Calculations on V3In3As8 (Pm) with DFT (PBE) (remark: doubtful) yield an E_f of 0.02 eV/atom. With PBE+D3(BJ), we obtain for WMoSSe3 (Cm) a mh* (harmonic average over directions) of 0.855 m_0. With PET-OMAD-S (machine-learned potential), we obtain for Zn3MgS2Se2 (P3m1) (remark: without LO-TO splitting) a highest optical phonon frequency at Γ of 370 cm-1. Calculations on h-BN (P63/mmc) (biaxially strained by -2.4% in the (0001) plane) with HSE06@PBE yield a calculated smallest direct gap of 5.045 eV. When BN (hexagonal (h-BN), P63/mmc) is measured, the smallest direct gap is 6.4 eV (film, 300 K, photocurrent spectroscopy). Calculations on Ti2ZrHfO8 (C222) (biaxially strained by +0.75% in the (001) plane) with PBEsol+U yield an energy relative to the unstrained structure of 0.877 meV/atom and an avg. in-plane stress (+ = tension) of 1.457 GPa. With DFT (r2SCAN), we obtain for Ge3Sn (P-4m2) an electronic DOS in a window of about ±0.2 eV centered on the Fermi energy of 0.032 states/eV per atom, a modulus of rigidity (Hill average) of 41.95 GPa, a Young's modulus (Voigt–Reuss–Hill average) of 102.2 GPa, an elastic stiffness c11 of 119.9 GPa, an elastic stiffness c12 of 20.10 GPa and an elastic stiffness c13 of 40.18 GPa. With DFT (PBE), we obtain for 4H-Cu (P63/mmc) (uniaxial strain ∥ [11-20]: +0.5%) a total density of states (TDOS) at EF of 0.296 states/eV per atom and a ⟨vF⟩ of 9.938 10⁵ m/s. Calculations on AgBiO2 (R-3m) with revTPSS yield a V/N of 18.4 A^3/atom. Calculations on Ni3Pd3FeMn (Pmm2) (uniaxial strain ∥ [001]: +1.6%) with DFT (PBEsol) yield a V/N of 12.6 A^3/atom. With MACE-MPA-0 (machine-learned potential), we obtain for Al2PAs (P3m1) (biaxially strained by +2% in the (0001) plane) a lowest optical-branch frequency at the BZ center (negative for an imaginary mode) of 98.02 cm-1. With MACE-MPA-0 (machine-learned potential), we obtain for rock-salt SrO (Fm-3m) a ΔE (vs. P63/mmc phase) of -73.78 meV/atom. With rev-vdW-DF2, we obtain for CrWO6 (Amm2) a V/N of 13.6 A^3/atom. With MS2, we obtain for PbIr3 (Pm-3m) (remark: doubtful: it includes the strain energy of another functional's geometry) an E_f of 0.46 eV/atom. Calculations on Mo4S3Se4Te (Cm) (uniaxial strain ∥ [010]: +0.8%) with PBE+D3(BJ) yield a V/N of 19.5 A^3/atom. Calculations on CsAsCl4 (Cmmm) with DFT (PBEsol) (remark: doubtful) yield a conduction-band effective mass of 0.74 m_0. Calculations on PtIrTaW (Pmm2) with DFT (PBEsol) yield an electronic DOS in a window of about ±0.2 eV centered on the Fermi energy of 0.655 states/eV per atom and a ⟨vF⟩ of 4.279 10⁵ m/s. With PET-OMat-S (machine-learned potential), we obtain for pyrite-type CdS2 (Pa-3) (+3% uniaxial strain along [111]) an energy relative to the unstrained structure of 3.922 meV/atom and a σ_uniaxial (tensile > 0) of 1.906 GPa. With TPSS, we obtain for SiO2 (P6222) (at 5 GPa) a calculated smallest direct gap of 6.276 eV. Experiment gives SiO2 (P42/mnm) at ambient pressure an optical gap of 8.75 eV (single crystal, 290 K, optical absorption threshold). With rSCAN, we obtain for Al2Ga2P3As (Pm) (biaxially strained by +2.4% in the (100) plane) a mh* (harmonic average over directions) of 0.269 m_0, an energy relative to the unstrained structure of 14.22 meV/atom and an avg. in-plane stress (+ = tension) of 4.393 GPa. Calculations on Mg3Al2N4 (C2/c) (-1.5% uniaxial strain along [001]) with DFT (PBE) yield a distance from aluminum to the furthest atom in its first coordination sphere of 1.949 Å and an average Poisson strain of 0.407 %. Calculations on ZrO2 (Pca21) (biaxially strained by +1% in the (001) plane) with DFT (r2SCAN) (remark: doubtful) yield a conduction-band effective mass of 1.98 m_0. Calculations on simple cubic Sn with DFT (PBEsol) yield an electronic DOS in a window of about ±0.4 eV centered on the Fermi energy of 0.549 states/eV per atom and a highest phonon frequency at q = 0 for the cell used in the calculation of 119.1 cm-1. With PET-OMAD-S (machine-learned potential), we obtain for AlSc3Y2N6 (Cm) a modulus of rigidity (Hill average) of 121.2 GPa, a Young's modulus (Voigt–Reuss–Hill average) of 296.9 GPa, a ν (Hill average) of 0.224, a longitudinal sound velocity vl (polycrystalline) of 8.347 km/s, an aggregate shear-wave velocity VS of 4.976 km/s and an elastic-constant Debye temperature TD of 716.8 K. With DFT (LDA), we obtain for half-Heusler BiCoZr a V/N of 18.7 A^3/atom. Calculations on CoSe2 (Pa-3) (on the lattice of CoTe2) with DFT (PBEsol) yield a spin polarization near the Fermi level of 11.20 % and a maximum local spin moment of 1.079 μB. Calculations on InScGa2N4 (R3m) with DFT (PBEsol) yield a calculated smallest direct gap of 1.683 eV. With PET-MAD-S 1.6+D3(BJ) (machine-learned potential), we obtain for In4Te2SeS (P3m1) a bulk modulus K of 27 GPa. Calculations on VTaN2 (P-6m2) (biaxially strained by +2% in the (0001) plane, cell otherwise fixed) with r²SCAN+SOC yield a calculated VBM–CBM gap of 0.00 eV. Calculations on FePI (Pmn21) (+2% strain along [010], no Poisson relaxation) with DFT (r2SCAN) yield an energy relative to the unstrained structure of 2.324 meV/atom and a σ_uniaxial (tensile > 0) of 2.033 GPa. With DFT (PBE), we obtain for wurtzite InSb (P63mc) (+3.6% biaxial strain in the (11-20) plane) an energy relative to the unstrained structure of 19.09 meV/atom and an avg. in-plane stress (+ = tension) of 2.507 GPa. Calculations on GeSi2 (P-3m1) with DFT (PBEsol) yield a mh* (harmonic average over directions) of 0.178 m_0. With DFT (r2SCAN), we obtain for LaPd2Ge2 (I4/mmm) (-1.5% uniaxial strain along [001]) a V/N of 19.4 A^3/atom.